crystal	symmetry	theory	remark	result	expt.
BaCuAlSi2	I-4m2	SevenNet-l3i5 (machine-learned potential)	-	Hill shear modulus 27.07 GPa; Hill Young's modulus EH 72.25 GPa; elastic stiffness coefficient c11 102.4 GPa; elastic stiffness coefficient c12 52.29 GPa; elastic stiffness coefficient c13 60.40 GPa; elastic stiffness coefficient c33 105.4 GPa	-
Sb2S2Se	R-3m	HSE06+D3	-	calculated smallest valence-to-conduction band gap at the same k-point 1.025 eV	Sb2S2Se (alloy, Pnma): band gap = 1.42 eV (film, optical transmission)
HfZrSe2Te2	P2/m	r2SCAN+D3(BJ)+SOC	-	N(E) within ~0.2 eV of EF 0.130 states/eV per atom	-
PbHg4Se5	I-4m2	PBEsol+D3(BJ)	doubtful: the gap is so narrow that the bands may be crossed or inverted	calculated smallest valence-to-conduction band gap at the same k-point 0.069 eV	-